First-principles data

Compound	Symmetry	System	expt.	Method	Remark	Result
MnZn	Pm-3m	-	-	PBE	not the ground state	net magnetization 1.4 Bohr magnetons per atom
rock-salt strontium oxide	-	-	band gap = 5.8 eV	HSE06	-	computed bandgap 4.9 eV
In3P2Sb	Imm2	-	-	BLYP	-	volume 32 Å^3/atom
Hf2Ti5IrSi8	Pm	(010) plane strained biaxially by +3.6%	-	r2SCAN	-	maximum distance from Si to its first-shell neighbors 3.124 Å; εzz (z normal to the (010) plane) -2.832 %
AgIn4AuSn4	C2	+1.6% biaxial strain in the (010) plane	-	PET-OMat-S (machine-learned potential)	-	E(ε) − E(0) 1.712 meV per atom; average in-plane stress (σxx + σyy)/2 (tensile > 0) 0.594 GPa
HfSnGe4Si2O16	C2/m	+3% shear deformation between [001] and [010]	-	HSE06@PBE	-	computed min. direct gap 4.015 eV
HfTi2S5Se	P3m1	-	-	PBE	doubtful: it includes the strain energy of another functional's geometry	E_f -1.4 eV per atom
BaAl2SnO6	R32	-	-	PET-OMat-S (machine-learned potential)	-	volume 11 Å^3/atom
cubic lead titanate	-	-	C11 = 234 GPa (cubic paraelectric, 783 K), C44 = 62 GPa (cubic paraelectric, 783 K); PbTiO3 (P4mm): Young's modulus = 81 GPa (298 K)	vdW-DF2	-	isotropic shear modulus μ (Hill approximation) 84.12 GPa; aggregate Young's modulus Y (VRH) 214.2 GPa; c11 249.7 GPa; c12 111.1 GPa; c44 95.71 GPa
MgCdZn2S4	Pm	-	-	revPBE+D3(BJ)	-	computed min. direct gap 2.037 eV
Nb3W3C2N4	Cm	(001) plane strained biaxially by +0.75%	-	r2SCAN+rVV10	-	mean density of states in a window of roughly ±0.4 eV centred on EF 0.152 states/eV per atom
Pd3HgC	Pm-3m	-	-	MACE-MPA-0 (machine-learned potential)	-	volume 15 Å^3/atom
MgS2	R-3m	input structure in space group C2/m	-	PBE	-	relative energy E_rel (reference: R-3m structure) 0.00 meV per atom
Ga3P2Sb	P3m1	constrained to the In3P2Sb lattice	-	MACE-MPA-0 (machine-learned potential)	-	c44 21.94 GPa; VRH Poisson's ratio -0.011; longitudinal sound velocity vl (polycrystalline) 3.463 km/s; polycrystalline transverse sound velocity 2.462 km/s; θD from elastic constants 256.7 K
LaBiIn2O6	R32	-	-	PBEsol	-	E_f -1.9 eV per atom
Sn2Si3Ge5	R3m	uniaxial [1-100] strain of -4.5%, laterally clamped	-	SevenNet-l3i5 (machine-learned potential)	-	E(ε) − E(0) 17.36 meV per atom; uniaxial stress (tension positive) -5.095 GPa
germanium nitride (Ge3N4)	I-43d	-	-	PBE	-	computed bandgap 1.8 eV
YIn2AlN4	I4/mmm	-	-	MACE-MPA-0+D3(BJ) (machine-learned potential)	-	wavenumber of the lowest-lying optical phonon at the Brillouin zone centre (negative if imaginary) -328.9 cm^-1
marcasite chromium diantimonide	-	-	volume = 22.59 Å³/atom (diffraction)	PBEsol	not the ground state	volume 21 Å^3/atom
K4OI2	I4/mmm	(100) plane strained biaxially by -2%	-	PBE	doubtful: the differences between the cells may be largely numerical noise or rounding	effective mass of electrons 0.34 m0
ZrPtS2Se2	-	2D sheet, under an in-plane biaxial strain of +1.5%	-	PET-OMat-S (machine-learned potential)	without LO-TO splitting	maximum zone-center phonon frequency (no LO-TO splitting) 349 cm^-1
NbRh	P4/mmm	-	-	LDA	-	mean density of states in a window of roughly ±0.2 eV centred on EF 0.840 states/eV per atom; average Fermi velocity 5.954 10⁵ m/s
WMoN2	P3m1	-	-	PBE	-	lattice parameter a 2.935 Å; lattice constant c 19.07 Å; ρ 10.78 g/cm^3; average distance from each atom to its closest neighbor 1.994 Å; minimum first-shell coordination distance d_min of Mo 1.982 Å; maximum distance from Mo to its first-shell neighbors 2.061 Å
GaSe	-	sheet, +2.25% biaxial strain in its plane	-	PBE0@PBE	-	computed bandgap 2.9 eV